Calculated properties

With r²SCAN, we obtain for RuSr3Sb2O6 (#164) an average volume per atom of 15 Å3/atom.
With PET-MAD-S 1.6 (machine-learned potential), we obtain for intermetallic CaAu4Cd2 (#139) an average volume per atom of 20 Å3/atom.
With r²SCAN, we obtain for ordered Hf0.5Ti0.5N (#12) an average volume per atom of 11 Å3/atom.
Calculations on ordered Mg0.5Zn0.5Sc (#99) with PET-OMAD-S (machine-learned potential) yield an average volume per atom of 21 Å3/atom.
With r²SCAN, we obtain for intermetallic Ta4Ir (#87) an average volume per atom of 17 Å3/atom.
With PET-MAD-S 1.6 (machine-learned potential), we obtain for half-Heusler RhTiSb an average volume per atom of 19 Å3/atom.
Calculations on K2Ge2F4ICl (#6) with r²SCAN yield an average volume per atom of 26 Å3/atom.
With r²SCAN+rVV10, we obtain for intermetallic Ca2Cu2Sn (#15) an average volume per atom of 22 Å3/atom.
With PBEsol, we obtain for intermetallic Pd6AuSn (#187) an average volume per atom of 15 Å3/atom.
With PBEsol, we obtain for the zirconium niobium bismuth antimonide Zr2Nb2BiSb (#63) an average volume per atom of 21 Å3/atom.
Calculations on Cu2SiTe3 (#9) with PBEsol yield an average volume per atom of 25 Å3/atom.
Measurements on In2Te3 (F-43m) find a volume of 35.18 Å³/atom (diffraction). With r²SCAN+D3(BJ)-ATM, we obtain for the indium telluride In2Te3 (#12) an average volume per atom of 36 Å3/atom.
Calculations on ordered Ir2Te0.75S2.25 (#1) with PBEsol yield an average volume per atom of 17 Å3/atom.
Calculations on intermetallic La6Al7 (#166) with PET-OMAD-S (machine-learned potential) yield an average volume per atom of 24 Å3/atom.
Calculations on ordered Cs0.25Rb0.25K0.5SrBi (#107) with PET-OMat-S (machine-learned potential) yield an average volume per atom of 49 Å3/atom.
Calculations on Ti2NbSiC4 (#6) with PBEsol (remark: doubtful: a reported test of magnetic order or of stability may not show what is said of it) yield an average volume per atom of 11 Å3/atom.
Calculations on MnSr2O3F (#129) with PBEsol (remark: not the ground state) yield an average volume per atom of 14 Å3/atom.
Calculations on the scandium silver rhodium germanide Sc3Ag2RhGe3 (#38) with r²SCAN yield an average volume per atom of 18 Å3/atom.
Calculations on Pt4Zn3Au (Fmm2) with r²SCAN yield an average volume per atom of 15 Å3/atom.
Calculations on intermetallic Ca4AlSn3 (#140) with PET-OMat-S (machine-learned potential) yield an average volume per atom of 28 Å3/atom.
Calculations on intermetallic Rh3CoRu3Ti (#25) with PET-OMat-S (machine-learned potential) yield an average volume per atom of 14 Å3/atom.
In experiments on SnTe (Fm-3m), the volume is 31.11 Å³/atom (diffraction). Calculations on rock-salt SnTe (Fm-3m) with rev-vdW-DF2 yield an average volume per atom of 33 Å3/atom.
Calculations on Al4CdAs4S (#8) with r²SCAN yield an average volume per atom of 23 Å3/atom.
With PET-OMat-S (machine-learned potential), we obtain for the copper cadmium indium sulfide CuCd2InS4 (#121) an average volume per atom of 24 Å3/atom.